DFT results

Crystal & Space group & System & Functional & Result & lab value \\
\hline
VCr$_{4}$MgS$_{8}$ & P2/m & - & r²SCAN & formation energy -1.2 eV per atom & - \\
Rh$_{4}$LuB$_{4}$ & P4$_{2}$/nmc & - & r²SCAN & volume 11 Å³ per atom & Rh4LuB4 (Ccce): volume 11.36 Å³/atom (diffraction) \\
hexagonal Li3P & P63/mmc & - & PBE & calculated band gap 0.7 eV & - \\
AlCd$_{2}$LiS$_{4}$ & I-42m & - & PBEsol, harmonic & lowest optical phonon at Γ (negative if imaginary) by PBEsol 65 cm⁻¹; highest phonon at Γ without the LO shift by PBEsol 430 cm⁻¹; lowest phonon among the waves that double the cell (negative if imaginary) by PBEsol 44 cm⁻¹; most imaginary phonon (negative, or 0 if there is none) by PBEsol 0 cm⁻¹; top of the phonon spectrum by PBEsol 461 cm⁻¹; mean phonon frequency by PBEsol 227 cm⁻¹ & - \\
ordered Rb$_{1.5}$Na$_{0.5}$Se & Ibam & - & r2SCAN+rVV10 & magnetic moment 0.0 μB per atom & - \\
NaLaS4 & P4/nbm & - & r²SCAN & density 3.54 g/cm³; energy above competing phases 30 meV/atom; cohesive energy 4.20 eV/atom & - \\
GdC$_{4}$ & C2/m & - & r²SCAN & formation energy -0.2 eV per atom & - \\
Co$_{3}$PaB$_{2}$ & P6/mmm & - & r²SCAN & density 11.02 g/cm³; energy above competing phases -35 meV/atom; cohesive energy 5.92 eV/atom; states at Fermi level 0.40 per eV per atom & - \\
bismuth niobate & P-1 & - & r²SCAN & electronic permittivity by r2SCAN 5.74 & - \\
Cr$_{2}$LiO$_{4}$ & P4$_{1}$22 & - & r2SCAN+U & largest atomic moment 2.42 μB; magnetisation 0.86 T; lead of parallel spins over the best other order 7 meV per magnetic atom & - \\
NaCu6Se2 & P4/mmm & - & r2SCAN+rVV10 & magnetic moment 0.0 μB per atom & - \\
InTl$_{2}$NaF$_{6}$ & Fm-3m & - & r²SCAN & bulk modulus 48 GPa & - \\
calcium metaborate(I) & - & compare: structure & BEEF-vdW & formation energy in BEEF-vdW -2.738 eV per atom; spread of the formation energy over BEEF-vdW's ensemble 0.255 eV per atom; spread of the energy above the lower structure in its try's report 22 meV per atom; share of the ensemble in which it lies below the lower structure in its try's report 68 % & formation enthalpy -2077 kJ/mol, or -3.075 eV/atom (298 K) \\
CuNaS & Cmcm & - & HSE06 & calculated least direct gap 3.31 eV & - \\
Zn$_{17}$La$_{2}$ & R-3m & - & r²SCAN & volume 16 Å³ per atom & volume 16.89 Å³/atom (diffraction) \\
Bi$_{4}$GeTe$_{7}$ & P-3m1 & - & rev-vdW-DF2 & volume 33 Å³ per atom & - \\
VBeSiO$_{4}$ & Cmcm & - & r2SCAN+U & formation energy -2.8 eV per atom & - \\
VW2Mo & Fm-3m & - & r²SCAN & bulk modulus 281 GPa & - \\
potassium auride & Pm-3m & - & rev-vdW-DF2 & formation energy -0.3 eV per atom & - \\
intermetallic KZnBi2 & I4/mmm & - & r²SCAN & shear modulus 12 GPa; Young's modulus 30 GPa & - \\
SbAsO$_{3}$ & P2$_{1}$/c & - & PBE & volume 21 Å³ per atom & - \\
Pb$_{6}$PrLi & P6$_{3}$/mmc & - & r²SCAN & volume 29 Å³ per atom & - \\
Cs$_{3}$SbS$_{3}$ & P2$_{1}$3 & - & an optimally tuned hybrid (PBE-based, with a spin-orbit correction) & calculated excess of the least direct gap over the band gap, by the optimally tuned hybrid 0.06 eV & - \\
CrSi$_{2}$O$_{6}$ & P4$_{2}$/mnm & - & r2SCAN+U & largest atomic moment 1.77 μB; magnetisation 0.31 T; lead of parallel spins over the best other order 2 meV per magnetic atom & - \\